formula; symmetry; case; method; calculated bandgap [eV]; experiment
Li2MgO2; P21/c; -; HSE06; 5.80; -
hexagonal ReMnAl4; P6_422, #181; -; r²SCAN; 0.00; -
rhombohedral CsNbBr6; R-3, #148; -; PBE; 1.64; -
orthorhombic Gd2LuSi2H4; Cmmm, #65; -; r²SCAN; 0.00; -
monoclinic Rb2CeBr4F2; C2/m, #12; -; HSE06; 2.61; -
cubic Fr2TeAt6; Fm-3m, #225; -; HSE06; 1.18; -
KMn2F6; Cm; -; r2SCAN+U; 0.16; -
orthorhombic BaCu2SnS4; Ama2, #40; -; HSE06; 1.99; BaCu2SnS4 (trigonal, P31): band gap 1.88 eV
monoclinic La2TaSbO8; P2, #3; -; DD-RSH-CAM with spin-orbit coupling; 6.48; -
triclinic CaFeVO5; P-1, #2; -; r2SCAN+U; 2.05; -
RbAuSe2; Pmmm; -; HSE06; 0.65; -
Hf3Ta4C6Cl2; P-3m1; -; r2SCAN+rVV10; 0.00; -
orthorhombic TlNO3; Pmmn, #59; -; r²SCAN; 2.88; -
monoclinic K2PdICl4; P2_1/c, #14; -; r²SCAN; 0.42; -
trigonal Li3TlO2; P-3m1, #164; -; r2SCANh; 2.33; -
hexagonal SrRh6Tl4; P-6m2, #187; -; r²SCAN; 0.00; -
monoclinic Cs4P2O7; Cm, #8; -; r²SCAN; 4.43; -
trigonal Rb2K4O3; P-3m1, #164; -; an optimally tuned hybrid with spin-orbit coupling; 4.00; -
hexagonal Zr2ZnB2; P-6m2, #187; -; PBE; 0.00; -
monoclinic Sb2HCl5; Pm, #6; -; r2SCAN+D4; 3.63; -
tetragonal Cs4I3F; I-4m2, #119; -; HSE06; 4.58; -
rock-salt CrN; Fm-3m, #225; -; HSE06; 1.47; -
orthorhombic Li5CuO3; Cmme, #67; start: r²SCAN; GW (G0W0@r2SCAN); 3.10; -
GdLuO3; Cm; -; HSE06; 5.26; -
monoclinic Sr2CaMoO6; P2_1/c, #14; -; DD-r2SCANH with spin-orbit coupling; 4.64; band gap 2.7 eV (powder, diffuse reflectance)
monoclinic MgVO2(OH)2; Cc, #9; -; HSE06; 2.55; -
orthorhombic SrBiO3; Pnma, #62; -; r²SCAN; 0.00; -
rhombohedral Ba4Fe3HfO12; R3m, #160; -; r²SCAN; 0.64; -
Hf4Os5Si; P4/mmm; -; r²SCAN; 0.00; -
tetragonal Ag4TiTe4; I-42m, #121; -; HSE06; 1.55; -
monoclinic AgP2; P2_1/c, #14; -; r2SCANh; 1.28; -
rhombohedral Hf2Al3C4; R-3m, #166; -; r²SCAN; 0.00; -